β-tin-type InSb (I-4m2), (100) surface, 5.8 Å film / r²SCAN+SOC / calculated band gap: 0.0 eV; vs observed: bulk InSb (sphalerite, F-43m): band gap 0.18 eV (at Γ)
rh-diindium trioxide (0001) surface, 7.2 Å thick film / HSE06@PBE / calculated band gap: 3.0 eV; vs observed: bulk In2O3 (corundum type, R-3c): band gap 3.0 eV (approximate)
SnSSe (No. 31) / DFT-HSE06 / calculated band gap: 1.3 eV; vs observed: SnSSe (alloy, P-3m1): band gap 1.59 eV (nanostructure, diffuse reflectance)
brannerite-type CdV2O6 (C2/m) / PBE0 / calculated band gap: 4.3 eV
diamond-cubic Ge (Fd-3m), (001) surface, 10.0 Å film, hydrogen-capped / r²SCAN+rVV10 / calculated band gap: 1.5 eV
InGaAlAs3, (100) film, about 8 Å thick ({100} on the underlying tetragonal axes) / DFT-PBEsol / calculated band gap: 0.9 eV
M'-yttrium orthotantalate / DFT-PBEsol / calculated band gap: 4.0 eV; vs observed: optical gap 5.1 eV (at an unstated temperature, from absorption and luminescence, on a powder)
delafossite CuLaO2 (11-20) surface, 7.6 Å thick film / LAK / calculated band gap: 2.3 eV
AlGa2P2Sb, film with its surfaces parallel to the (11-20) planes, slab thickness of about 8 Å, surface indexed in the ordered cell / HSE06@PBE / calculated band gap: 1.5 eV
RuCoAl2 (No. 123) / DFT-PBE / calculated band gap: 0.0 eV
L12 lanthanum tristannide (111) surface, 8.3 Å thick film / DFT-PBEsol / calculated band gap: 0.0 eV; vs observed: bulk LaSn3 (Pm-3m): band gap 0 eV (a metal, no gap)
HfZrSSe3 (Pm), sheet, 1 layer / PBE+D3(BJ) / calculated band gap: 0.5 eV
PdNi3 (Pmmm), (110) surface, 6.2 Å film / WC / calculated band gap: 0.0 eV
ordered Bi2S0.5Se2.5 (No. 6) / HSE06@PBE / calculated band gap: 0.7 eV
gallium monoarsenide, film with its surfaces parallel to the (110) planes, approximately 8 Å thick, with Sb on the outermost As sites / revPBE / calculated band gap: 0.5 eV
ordered AlP0.75As0.25 (010) surface (No. 8), 9.8 Å thick film / MS2 / calculated band gap: 1.3 eV
MoSeTe (No. 164), nanosheet, 3 ML / HSE06@PBE / calculated band gap: 1.0 eV
SnPb3Te4 (No. 123) / PBEsol0 / calculated band gap: 1.3 eV
ordered Ga0.5Al0.5N (11-20) surface (No. 160), 4.7 Å thick film / HSEsol / calculated band gap: 2.6 eV
alpha-molybdenum diboride (No. 191) / optB88-vdW / calculated band gap: 0.0 eV; vs observed: band gap 0 eV (hexagonal, metallic, no gap)
ZB indium monophosphide (110) surface, 12.5 Å thick film / HSEsol / calculated band gap: 1.8 eV; vs observed: InP (F-43m): band gap 1.3 eV (p-type)
Zn2AuV (No. 123) / DFT-PBEsol / calculated band gap: 0.0 eV
rock-salt lead monoselenide (001) surface (No. 225), 18.6 Å thick film / DFT-r2SCAN / calculated band gap: 1.2 eV; vs observed: bulk PbSe (Fm-3m): band gap 0.26 eV (295 K, optical absorption edge)
PtGe4 (No. 125) / DFT-PBEsol / calculated band gap: 0.0 eV
1T-PtSe2 (P-3m1) / DFT-HSE06 / calculated band gap: 0.0 eV; vs observed: PtSe2 (1T, P-3m1): band gap 0.62 eV (film, bilayer, scanning tunneling spectroscopy)
ordered Al0.5Ga0.5As (No. 115) / HSE06@PBE / calculated band gap: 1.6 eV
clinopyroxene MgGeO3 (C2/c), (001) surface, 5.1 Å film / PBE+D3(BJ) / calculated band gap: 2.6 eV; vs observed: bulk MgGeO3 (Pbca): optical gap 5.68 eV (polycrystal, 295 K, diffuse reflectance)
strontium hydride fluoride (No. 216) / r²SCAN+D4 / calculated band gap: 4.9 eV
YSc2Al3N6 (P2/m) / DFT-r2SCAN / calculated band gap: 1.2 eV
BaSrZrTiO6 (Pmmm) / HSEsol / calculated band gap: 3.7 eV
AlBN2 (010) surface (No. 26), 20.1 Å thick film / DFT-r2SCAN / calculated band gap: 2.5 eV
ordered Sn0.25Si0.75 (11-20) surface (No. 156), 8.1-Å-thick slab passivated with hydrogen / DFT-HSE06 / calculated band gap: 2.2 eV